CoAuSb$_{6}$ in C2/m, monoclinic; r²SCAN+rVV10; site-resolved magnetic moment (Co) 0.57 μ_B; site-resolved magnetic moment (Au) 0.03 μ_B
EuK3Sb2O6 in #164; r2SCAN; site-resolved magnetic moment (Eu) 5.96 μ_B
TlRhVCl$_{6}$ in P312, trigonal; r²SCAN+U+rVV10; site-resolved magnetic moment (Rh) 0.08 μ_B; site-resolved magnetic moment (V) 2.43 μ_B
Na3Rh2VSe6 in C2/m; r2SCAN; site-resolved magnetic moment (V) 1.85 μ_B
CsRb$_{2}$PuCl$_{5}$ in Immm, orthorhombic; r²SCAN+U; site-resolved magnetic moment (Pu) 5.38 μ_B
BaLa$_{2}$Mn$_{2}$O$_{7}$ in I4/mmm, tetragonal; r²SCAN+U; site-resolved magnetic moment (Mn) 3.50 μ_B
La$_{4}$ZnC in C2/c, monoclinic; r2SCAN; site-resolved magnetic moment (Zn) 0.06 μ_B
Cu3RuO6 in R-3; r²SCAN+U; site-resolved magnetic moment (Cu) 0.64 μ_B
Y$_{12}$Ni$_{6}$Si in Im$\bar{3}$, cubic; r2SCAN; site-resolved magnetic moment (Ni) 0.06 μ_B
LiSr$_{2}$OsO$_{6}$ in Fm$\bar{3}$m, cubic; r2SCAN; site-resolved magnetic moment (Os) 0.44 μ_B; site-resolved magnetic moment (O) 0.03 μ_B
Cs$_{3}$AcNp$_{2}$Te$_{6}$ in C2/m, monoclinic; r²SCAN+rVV10; site-resolved magnetic moment (Np) 3.87 μ_B
BaCa$_{4}$Mg$_{2}$ in Cmmm, orthorhombic; r2SCAN; site-resolved magnetic moment (Ba) 0.09 μ_B
NpPu$_{4}$O$_{10}$ in I4/m, tetragonal; r2SCAN; site-resolved magnetic moment (Np) 2.63 μ_B; site-resolved magnetic moment (Pu) 3.67 μ_B
CsNiCr$_{2}$O$_{8}$ in P$\bar{1}$, triclinic; r²SCAN+U; site-resolved magnetic moment (Ni) 1.05 μ_B; site-resolved magnetic moment (Cr) 0.06 μ_B
Pd$_{2}$MnIn in Fm$\bar{3}$m, cubic; r2SCAN; site-resolved magnetic moment (Pd) 0.11 μ_B; site-resolved magnetic moment (Mn) 4.22 μ_B [expt.: ordered moment = 4.3 μB (powder, for Mn, neutron diffraction)]
Y$_{2}$FeIrO$_{7}$ in Imma, orthorhombic; r²SCAN+U; site-resolved magnetic moment (Fe) 3.94 μ_B; site-resolved magnetic moment (Ir) -0.81 μ_B